Task: estimate the r2SCAN+rVV10 result for the Y6TeO12(0001) surface [R-3].
Answer: depth of the conduction band minimum below the vacuum level in semilocal DFT 2.87 eV and depth of the valence band maximum below the vacuum level in semilocal DFT 6.54 eV

Task: estimate the r2SCAN+rVV10 result for the V4SrO10(001) surface [P-1].
Answer: depth of the conduction band minimum below the vacuum level in semilocal DFT 4.83 eV and depth of the valence band maximum below the vacuum level in semilocal DFT 5.44 eV

Task: estimate the r2SCAN+rVV10 result for the LiGe3SbTe5(11-20) surface [R3m] (remark: a learned potential puts a cut that couldn't be used 0.14 J/m² lower).
Answer: depth of the conduction band minimum below the vacuum level in semilocal DFT 4.09 eV and depth of the valence band maximum below the vacuum level in semilocal DFT 4.90 eV

Task: estimate the r2SCAN+rVV10 result for the (010) surface of CaNb2O6 [Pbcn] (remark: about 0.6 eV less on a face of like energy).
Answer: depth of the conduction band minimum below the vacuum level in semilocal DFT 3.74 eV and depth of the valence band maximum below the vacuum level in semilocal DFT 7.92 eV

Task: estimate the DFT (r2SCAN) result for the olivine-type MgCaGeO4(100) surface.
Answer: depth of the conduction band minimum below the vacuum level in semilocal DFT -0.26 eV and depth of the valence band maximum below the vacuum level in semilocal DFT 4.18 eV

Q: What does r2SCAN+rVV10 give for the (11-20) surface of CaGa2As2O7 [R32] (remark: about 1.4 eV less on a face of like energy; a learned potential puts a cut that couldn't be used 0.07 J/m² lower)?
A: The depth of the conduction band minimum below the vacuum level in semilocal DFT is 2.34 eV and the depth of the valence band maximum below the vacuum level in semilocal DFT is 6.66 eV.

Task: estimate the r2SCAN+rVV10 result for the GeTe2(101) surface [I-42d].
Answer: depth of the conduction band minimum below the vacuum level in semilocal DFT 4.49 eV and depth of the valence band maximum below the vacuum level in semilocal DFT 4.89 eV

Q: What does DFT (r2SCAN) give for the LiSi2N3(110) surface [Cmc21]?
A: The depth of the conduction band minimum below the vacuum level in semilocal DFT is -0.03 eV and the depth of the valence band maximum below the vacuum level in semilocal DFT is 5.73 eV.

Q: What does r2SCAN+rVV10 give for the (10-10) surface of wurtzite CdS [P63mc]?
A: The depth of the conduction band minimum below the vacuum level in semilocal DFT is 4.75 eV and the depth of the valence band maximum below the vacuum level in semilocal DFT is 6.36 eV.
Measurements on CdS (P63mc) find an electron affinity of 4.5 eV and an ionisation energy of 7.26 eV (photoemission).

Task: estimate the r2SCAN+rVV10 result for the β-BaZrP2O8(0001) surface (remark: about 2.2 eV more on a face of like energy).
Answer: depth of the conduction band minimum below the vacuum level in semilocal DFT 0.95 eV and depth of the valence band maximum below the vacuum level in semilocal DFT 5.46 eV

Task: estimate the r2SCAN+rVV10 result for the V2Ho5O12(11-2) surface [C2/m] (remark: about 0.3 eV less on a face of like energy; the crystal distorts in a learned potential; 4f levels left out).
Answer: depth of the conduction band minimum below the vacuum level in semilocal DFT 4.45 eV and depth of the valence band maximum below the vacuum level in semilocal DFT 5.28 eV

Task: estimate the r2SCAN+rVV10 result for the NbSrO4(110) surface [P-1].
Answer: depth of the conduction band minimum below the vacuum level in semilocal DFT 2.53 eV and depth of the valence band maximum below the vacuum level in semilocal DFT 6.03 eV

Task: estimate the r2SCAN+rVV10 result for the ScBaNaSi2O7(001) surface [P21/m] (remark: about 1.0 eV less on a face of like energy).
Answer: depth of the conduction band minimum below the vacuum level in semilocal DFT 1.29 eV and depth of the valence band maximum below the vacuum level in semilocal DFT 6.58 eV

Task: estimate the DFT (r2SCAN) result for the W2AuTmO8(010) surface [P2/c] (remark: 4f levels left out).
Answer: depth of the conduction band minimum below the vacuum level in semilocal DFT 5.05 eV and depth of the valence band maximum below the vacuum level in semilocal DFT 7.17 eV

Task: estimate the r2SCAN+rVV10 result for the (110) surface of ZnGa2GeN4 [Pmn21].
Answer: depth of the conduction band minimum below the vacuum level in semilocal DFT 3.72 eV and depth of the valence band maximum below the vacuum level in semilocal DFT 6.04 eV

Q: What does r2SCAN+rVV10 give for the (01-12) surface of FeZrF6 [R-3]?
A: The depth of the conduction band minimum below the vacuum level in semilocal DFT is 3.88 eV and the depth of the valence band maximum below the vacuum level in semilocal DFT is 5.07 eV.

Task: estimate the r2SCAN+rVV10 result for the (0001) surface of Bi2Sn2S5 [P-3m1].
Answer: depth of the conduction band minimum below the vacuum level in semilocal DFT 5.19 eV and depth of the valence band maximum below the vacuum level in semilocal DFT 5.70 eV

Q: What does r2SCAN+rVV10 give for the MoFeO4(010) surface [P-1]?
A: The depth of the conduction band minimum below the vacuum level in semilocal DFT is 4.00 eV and the depth of the valence band maximum below the vacuum level in semilocal DFT is 4.17 eV.

Q: What does r2SCAN+rVV10 give for the ZnGdCsTe3(010) surface [Cmcm]?
A: The depth of the conduction band minimum below the vacuum level in semilocal DFT is 1.24 eV and the depth of the valence band maximum below the vacuum level in semilocal DFT is 2.92 eV.

Q: What does r2SCAN+rVV10 give for the CsBr2F(110) surface [P4/mmm]?
A: The depth of the conduction band minimum below the vacuum level in semilocal DFT is 3.71 eV and the depth of the valence band maximum below the vacuum level in semilocal DFT is 5.97 eV.

Task: estimate the r2SCAN+rVV10 result for the ordered Mg0.5Cd0.5Se(100) surface [P-4m2] (remark: from the mean of two faces 0.3 eV apart).
Answer: depth of the conduction band minimum below the vacuum level in semilocal DFT 4.24 eV and depth of the valence band maximum below the vacuum level in semilocal DFT 6.27 eV

Task: estimate the r2SCAN+rVV10 result for the TiLi2Br6(0001) surface [R-3].
Answer: depth of the conduction band minimum below the vacuum level in semilocal DFT 5.61 eV and depth of the valence band maximum below the vacuum level in semilocal DFT 7.33 eV

Task: estimate the r2SCAN+rVV10 result for the (001) surface of Ag2HgSiTe4 [I-42m] (remark: about 0.4 eV more on a face of like energy).
Answer: depth of the conduction band minimum below the vacuum level in semilocal DFT 4.53 eV and depth of the valence band maximum below the vacuum level in semilocal DFT 4.75 eV

Task: estimate the DFT (r2SCAN) result for the AlCdSbTe(11-20) surface [R3m].
Answer: depth of the conduction band minimum below the vacuum level in semilocal DFT 3.72 eV and depth of the valence band maximum below the vacuum level in semilocal DFT 5.18 eV

Q: What does r2SCAN+rVV10 give for the BiSmCaSrO6(001) surface [P-1] (remark: from the mean of two faces 0.8 eV apart; about 1.1 eV more on a face of like energy; 4f levels left out)?
A: The depth of the conduction band minimum below the vacuum level in semilocal DFT is 2.81 eV and the depth of the valence band maximum below the vacuum level in semilocal DFT is 5.39 eV.

Task: estimate the DFT (r2SCAN) result for the M-TaYO4(010) surface.
Answer: depth of the conduction band minimum below the vacuum level in semilocal DFT 3.22 eV and depth of the valence band maximum below the vacuum level in semilocal DFT 7.85 eV

Task: estimate the DFT (r2SCAN) result for the monoclinic Ga2O3(100) surface.
Answer: depth of the conduction band minimum below the vacuum level in semilocal DFT 4.27 eV and depth of the valence band maximum below the vacuum level in semilocal DFT 7.28 eV
Experimentally, it has an electron affinity of 4 eV (single crystal, (100) face, photoemission spectroscopy).

Task: estimate the r2SCAN+rVV10 result for the Ba2S3(100) surface [I41md].
Answer: depth of the conduction band minimum below the vacuum level in semilocal DFT 2.30 eV and depth of the valence band maximum below the vacuum level in semilocal DFT 4.10 eV

Task: estimate the r2SCAN+rVV10 result for the HgBi2Se4(001) surface [C2/m].
Answer: depth of the conduction band minimum below the vacuum level in semilocal DFT 4.29 eV and depth of the valence band maximum below the vacuum level in semilocal DFT 5.19 eV

Task: estimate the r2SCAN+rVV10 result for the V2Sr3O8(10-11) surface [R-3m] (remark: about 2.0 eV more on a face of like energy; the crystal distorts in a learned potential).
Answer: depth of the conduction band minimum below the vacuum level in semilocal DFT 1.19 eV and depth of the valence band maximum below the vacuum level in semilocal DFT 5.30 eV

Q: What does r2SCAN+rVV10 give for the CdCu2GeTe2S2(100) surface [C2]?
A: The depth of the conduction band minimum below the vacuum level in semilocal DFT is 4.25 eV and the depth of the valence band maximum below the vacuum level in semilocal DFT is 4.69 eV.

Task: estimate the r2SCAN+rVV10 result for the stillwellite-type BaBAsO5(10-10) surface.
Answer: depth of the conduction band minimum below the vacuum level in semilocal DFT 2.72 eV and depth of the valence band maximum below the vacuum level in semilocal DFT 7.27 eV